Simulation summary

| Crystal | Space group | Method | ΔH$_{f}$ [eV atom⁻¹] | expt. |
|---|---|---|---|---|
| Cu$_{2}$S$_{4}$SnZn | P$\bar{4}$2c | PBEsol | -0.49 | Cu2S4SnZn (I-4): formation enthalpy -0.606 eV per atom (at 298 K, by reaction calorimetry from simple sulphides) |
| Hg$_{3}$PbS$_{2}$Se$_{2}$ | Cmm2 | PET-MAD-S 1.6 (machine-learned potential) | -0.28 | - |